GdB4 (P4/mbm): theory against experiment

### Lattice constant c
| source | value | notes |
|---|---|---|
| GGA-PBEsol | 4.012 Å | calculated |
| lab | 4.048 Å | UB4 type |
| lab | 4.047 Å | 295 K, powder XRD |
| lab | 4.047 Å | tetragonal |

### Bulk modulus
| source | value | notes |
|---|---|---|
| GGA-PBE | 174 GPa | calculated |
| lab | 177.2 GPa | powder, 295 K, diamond-cell XRD to 10 GPa |

### Density
| source | value | notes |
|---|---|---|
| GGA-PBE | 6.46 g/cm³ | calculated |
| r²SCAN | 6.47 g/cm³ | calculated |
| lab | 6.47 g/cm³ | tetragonal, theoretical density |
| lab | 6.44 g/cm³ | X-ray lattice parameters |
| lab | 6.48 g/cm³ | - |

### Young's modulus
| source | value | notes |
|---|---|---|
| r²SCAN | 362 GPa | calculated |
| GGA-PBE | 343 GPa | calculated |
| lab | 380 GPa | - |

### Lattice constant a
| source | value | notes |
|---|---|---|
| GGA-PBEsol | 7.091 Å | calculated |
| lab | 7.133 Å | tetragonal |
| lab | 7.144 Å | tetragonal |
| lab | 7.146 Å | - |